* tetragonal BaMgGa in P4/nmm, cadmium atom occupying a gallium lattice site (Cd_Ga), 1 in every 8 substituted: DFT (r2SCAN) unit-cell parameter a 4.789 Å, lattice parameter c 8.111 Å, mean distance between the dopant and its 4 nearest neighbours 2.992 Å, change in average atomic volume 1.535 %
* tetragonal TiTaSn4 in I4/mcm, zirconium atom occupying a tantalum lattice site (Zr_Ta), 1 in every 4 substituted: DFT (r2SCAN) unit-cell parameter a 6.915 Å, lattice parameter c 11.48 Å, mean distance between the dopant and its 10 nearest neighbours 2.992 Å, change in average atomic volume 1.421 %
* fergusonite gadolinium niobate, hydrogen atom occupying an oxygen lattice site (H_O) (4-fold site), with 12.5% hydrogen: DFT (PBEsol) unit-cell parameter a 6.978 Å, b lattice parameter 11.01 Å, lattice parameter c 5.072 Å, mean distance between the dopant and the closest atom 1.921 Å, change in average atomic volume -0.087 %
* ZrWO4 in I41/amd: DFT (r2SCAN) unit-cell parameter a 4.969 Å, lattice parameter c 10.11 Å
* monoclinic Sr3NiAg in C2/m: DFT (r2SCAN) unit-cell parameter a 18.35 Å, b lattice parameter 4.153 Å, lattice parameter c 9.512 Å, calculated density 3.994 g/cc, average nearest-neighbor distance 2.877 Å, interaxial angle β in the conventional cell 99.95 degrees
* ScPtCuSn in F-43m: DFT (r2SCAN) unit-cell parameter a 6.482 Å, calculated density 10.30 g/cc, average nearest-neighbor distance 2.807 Å, avg. distance from Pt to its 8 NNs 2.807 Å
* monoclinic SrBi2O4 in C2/m, sodium atom occupying a bismuth lattice site (Na_Bi) (site 2 of 2), 1 in every 8 substituted: r2SCAN+rVV10 unit-cell parameter a 19.13 Å, b lattice parameter 4.336 Å, lattice parameter c 5.951 Å, mean distance between the dopant and its 4 nearest neighbours 2.310 Å, change in average atomic volume -0.843 %
* CsCl-type cobalt aluminide, iron atom occupying an aluminum lattice site (Fe_Al), 1 in every 16 substituted: DFT (PBEsol) unit-cell parameter a 2.829 Å, mean distance between the dopant and its 8 nearest neighbours 2.434 Å, change in average atomic volume -0.134 %
* monoclinic strontium orthosilicate, copper atom occupying a silicon lattice site (Cu_Si), 1 in every 4 substituted: hybrid DFT (HSE06) unit-cell parameter a 5.727 Å, b lattice parameter 7.124 Å, lattice parameter c 11.02 Å, mean distance between the dopant and its 4 nearest neighbours 1.796 Å, change in average atomic volume 1.639 %
* rhombohedral LaPt4CuGa2 in R-3m: DFT (r2SCAN) unit-cell parameter a 4.253 Å, lattice parameter c 26.72 Å, calculated density 13.36 g/cc, average nearest-neighbor distance 2.624 Å, closest atom–atom distance 2.524 Å
* RbSO2H in C2/m, N substituting for O (site 2 of 3), 1 in 16: DFT (r2SCAN) unit-cell parameter a 10.41 Å, b lattice parameter 5.948 Å, lattice parameter c 11.90 Å, mean distance between the dopant and the closest atom 1.539 Å, change in average atomic volume 1.057 %
* monoclinic germanium disulfide in Pc, silicon atom occupying a germanium lattice site (Si_Ge) (site 5 of 6), 1 in every 12 substituted: DFT (PBEsol) unit-cell parameter a 6.795 Å, b lattice parameter 22.44 Å, lattice parameter c 6.796 Å, mean distance between the dopant and its 4 nearest neighbours 2.143 Å, change in average atomic volume -0.459 %
* HfTa2Nb3C6 in P3m1, Ge substituting for C (site 5 of 6), 1 in 24: DFT (r2SCAN) unit-cell parameter a 3.206 Å, lattice parameter c 15.72 Å, mean distance between the dopant and its 6 nearest neighbours 2.466 Å, change in average atomic volume 2.398 %
* orthorhombic CsNa2F3 in Immm, oxygen atom occupying a fluorine lattice site (O_F) (6-fold site), 1 in every 15 substituted: DFT (PBEsol) unit-cell parameter a 3.872 Å, b lattice parameter 4.564 Å, lattice parameter c 11.78 Å, mean distance between the dopant and its 2 nearest neighbours 2.319 Å, change in average atomic volume 0.383 %
* Co3CdN in Pm-3m: DFT (PBEsol) unit-cell parameter a 3.784 Å [lab value: a = 3.842 Å (diffraction)]
* SrCu2O3 in Cmmm, Ni substituting for Cu, 1 in 12: DFT (r2SCAN) unit-cell parameter a 3.912 Å, b lattice parameter 11.49 Å, lattice parameter c 3.513 Å, mean distance between the dopant and its 4 nearest neighbours 1.886 Å, change in average atomic volume -0.215 %